First-principles data

Task: estimate the HSE06 result for Ga3Al2P2Sb3 [R3m].
Answer: cell volume per atom 25.3 Å^3/atom

Q: What does LDA give for Cu2GaScS4 [I-42m]?
A: The cell volume per atom is 18.8 Å^3/atom.

Q: What does LDA give for TiV3 [P4/nmm]?
A: The cell volume per atom is 13.4 Å^3/atom.

Task: estimate the PET-OMAD-S (machine-learned potential) result for AlTe [Fm-3m] (-0.75% strain applied along the [001] axis).
Answer: cell volume per atom 24.0 Å^3/atom

Q: What does SevenNet-0 (machine-learned potential) give for Sr2AlO3H [I4mm] (+3% biaxial strain in the (110) plane)?
A: The cell volume per atom is 14.0 Å^3/atom.

Task: estimate the PBEsol+D3(BJ) result for RbKBr2F2 [Cmcm] (biaxially strained by +3% in the (100) plane).
Answer: cell volume per atom 24.7 Å^3/atom

Task: estimate the PBEsol result for HfZrGe2O8 [I-4m2] (+0.8% biaxial strain in the (100) plane).
Answer: cell volume per atom 11.8 Å^3/atom

Task: estimate the PBEsol result for IrCuAl2 [P63mc].
Answer: cell volume per atom 14.4 Å^3/atom

Q: What does SevenNet-0 (machine-learned potential) give for Rb2ZnO2 [Ibam]?
A: The cell volume per atom is 19.8 Å^3/atom.
When Rb2ZnO2 (P21/c) is measured, the volume is 21.15 Å³/atom (diffraction).

Task: estimate the SCAN result for AlB2P2As [I-4m2] (biaxially strained by -1% in the (001) plane).
Answer: cell volume per atom 14.8 Å^3/atom

Task: estimate the PET-OMat-S (machine-learned potential) result for ZrRh2Cu [P4/mmm].
Answer: cell volume per atom 15.1 Å^3/atom

Task: estimate the r2SCAN result for CuPN2 [I-42d] (+2.4% strain applied along the [001] axis).
Answer: cell volume per atom 9.6 Å^3/atom

Q: What does r2SCAN give for LaNiAl4Ge2 [R-3m] (+1% biaxial strain in the (0001) plane)?
A: The cell volume per atom is 19.8 Å^3/atom.

Task: estimate the HISS result for Mn2FeC6As6 [P-31m].
Answer: cell volume per atom 21.6 Å^3/atom

Task: estimate the SCAN+rVV10 result for Rb4OBrI [I4mm].
Answer: cell volume per atom 37.3 Å^3/atom

Q: What does PBEsol+D3(BJ) give for ZnO [R3m] (+4.5% strain applied along the [0001] axis)?
A: The cell volume per atom is 11.8 Å^3/atom.
In experiments on unstrained ZnO (P63mc), the volume is 11.90 Å³/atom (293 K, diffraction).

Task: estimate the r2SCAN+rVV10 result for Sn2Ge2SSe3 [Pm] (+1% biaxial strain in the (001) plane).
Answer: cell volume per atom 25.2 Å^3/atom

Task: estimate the vdW-DF-C09 result for Zn2AsBr [I-42d].
Answer: cell volume per atom 25.2 Å^3/atom

Task: estimate the PBEsol result for SrSnO3 [R-3].
Answer: cell volume per atom 14.7 Å^3/atom
Experiment gives SrSnO3 (Pnma) a volume of 13.07 Å³/atom (diffraction).

Q: What does LDA give for BaSi2 [P6/mmm] (biaxially strained by -3% in the (11-20) plane)?
A: The cell volume per atom is 23.0 Å^3/atom.
When unstrained BaSi2 (P6/mmm) is measured, the volume is 26.87 Å³/atom (diffraction).

Q: What does HSE06 give for KGaTe2 [I-42d]?
A: The cell volume per atom is 36.9 Å^3/atom.

Task: estimate the rVV10 result for HfVS2Se2 [C2/m].
Answer: cell volume per atom 21.8 Å^3/atom

Task: estimate the PET-OMat-S (machine-learned potential) result for ZrZnAl2 [P4/mmm].
Answer: cell volume per atom 17.0 Å^3/atom

Task: estimate the PBEsol result for ordered CaS0.5Se0.5 [P4/mmm].
Answer: cell volume per atom 23.8 Å^3/atom

Task: estimate the optB86b-vdW result for NbRuMo4 [P3m1].
Answer: cell volume per atom 15.6 Å^3/atom

Task: estimate the PBEsol result for Pr2Cu2GeSn [P-6m2].
Answer: cell volume per atom 21.4 Å^3/atom

Q: What does r2SCAN give for zincblende InSb [F-43m] (-1.2% strain applied along the [001] axis)?
A: The cell volume per atom is 35.1 Å^3/atom.
Experimentally, unstrained InSb (F-43m) has a volume of 33.85 Å³/atom (diffraction).

Task: estimate the BEEF-vdW result for TaMn4Ru [F-43m] (biaxially strained by -1% in the (111) plane).
Answer: cell volume per atom 12.3 Å^3/atom

Task: estimate the BEEF-vdW result for Cs2Bi2O5 [P1].
Answer: cell volume per atom 25.2 Å^3/atom

Q: What does PET-OMAD-S (machine-learned potential) give for ordered RbI0.5Cl0.5 [Amm2]?
A: The cell volume per atom is 41.4 Å^3/atom.

Task: estimate the HSE06 result for Pb4CdSnSe6 [P-3m1].
Answer: cell volume per atom 27.9 Å^3/atom

Q: What does MACE-MPA-0+D3(BJ) (machine-learned potential) give for Mg2CdZn3Se6 [P3m1]?
A: The cell volume per atom is 24.9 Å^3/atom.